Simulation summary

compound	space group	case	theory	remark	result	observed
CdPbTeO6	P312	-	LDA	-	directionally averaged hole effective mass (harmonic mean) 1.237 mₑ	-
Ru2C	Pnnm	keeping the Co2C lattice	LDA	-	N(E) within ~0.2 eV of EF 0.806 states/eV per atom	-
ordered Cs1.5Rb0.5S	P-4m2	-	GGA-PBEsol	-	CBM effective mass 0.34 mₑ	-
Cs3AuCl2	I4/mmm	-	revTPSS	-	mean atomic volume 45.7 Å3/atom	-
La4Mg3Ga	R-3m	uniaxial strain ∥ [1-100]: +3%, transverse dimensions constant	r²SCAN	-	N(E) within ~0.2 eV of EF 1.102 states/eV per atom; energy difference ΔE with respect to the unstrained lattice 6.202 meV/atom; longitudinal stress in uniaxial tension (+) or compression (−) 2.041 GPa	-
Na2HfCl4Br2	I4/m	-	evGW0@r2SCAN	-	theoretical smallest valence-to-conduction band gap at the same k-point 6.840 eV	-
HfZn3	Pm-3m	-	HSE06	-	K0 102 GPa	-
ZrIr2Zn	P4/mmm	-1.5% (110) biaxial strain	GGA-PBEsol	-	mean atomic volume 15.0 Å3/atom	-
In3Al2P4Bi	R3m	-	PET-MAD-S 1.6 (machine-learned potential)	-	E_f -0.32 eV per atom	-
Lu2TeSeH2	P-6m2	2 + 2 superlattice	r²SCAN	-	mean atomic volume 16.9 Å3/atom	-
Si2CSn	Fmm2	-3% (010) biaxial strain	PET-OMAD-S (machine-learned potential)	-	energy difference ΔE with respect to the unstrained lattice 22.58 meV/atom; ⟨σ∥⟩ (tension positive) -6.861 GPa	-
Pd2B	Pnnm	uniaxial [001] strain of -1%	HSE06	-	mean atomic volume 12.5 Å3/atom	unstrained Pd2B (Pnnm): volume 12.47 Å³/atom (diffraction)
W2MoPt	P4/mmm	-	HSE06	doubtful: it includes the strain energy of another functional's geometry	E_f 0.02 eV per atom	-
4H-Ag	P63/mmc	-2.4% uniaxial strain along [11-20]	MACE-MPA-0 (machine-learned potential)	-	energy difference ΔE with respect to the unstrained lattice 2.871 meV/atom; longitudinal stress in uniaxial tension (+) or compression (−) -2.271 GPa	-
Sr4IrRu	P4/mmm	-	GGA-PBEsol	-	mean atomic volume 30.2 Å3/atom	-
KRbZnSe2	Ima2	-	LDA	doubtful	directionally averaged hole effective mass (harmonic mean) 1.284 mₑ	-
1T-niobium disulfide	-	-	rVV10	-	N(E) within ~0.4 eV of EF 0.558 states/eV per atom; highest Γ-point phonon frequency of the simulation cell 376.2 cm^-1	-
TiWPtAl3	Amm2	uniaxial [010] strain of -3%	PET-MAD-S 1.6 (machine-learned potential)	-	energy difference ΔE with respect to the unstrained lattice 4.686 meV/atom; longitudinal stress in uniaxial tension (+) or compression (−) -3.310 GPa	-
AgInSeTe	I212121	-	r²SCAN	without LO-TO splitting	highest-frequency Γ mode without LO–TO splitting 193 cm^-1	-
Zr2InC	R-3m	-	LDA	-	E_f -0.78 eV per atom	-
NaAgAl2S4	I-4	-	r2SCAN+rVV10	-	CBM effective mass 0.27 mₑ	-
ordered Hf0.75Zr0.25Se1.5Te0.5	P2/m	-	mBEEF	-	N(E) within ~0.4 eV of EF 0.150 states/eV per atom	-
Li2Pb2S3	C2/m	-	GW (G₀W₀@r2SCAN)	-	theoretical smallest valence-to-conduction band gap at the same k-point 2.006 eV	-
ZnGa2SiAs4	I-42m	+2% (100) biaxial strain	r2SCAN+D4	-	theoretical energy band gap 0.95 eV	-